r²SCAN+rVV10 run on Ca₂InN [Cmcm] finished: volume = 22 Å³ per atom; vs measured: volume 22.16 Å³/atom (diffraction)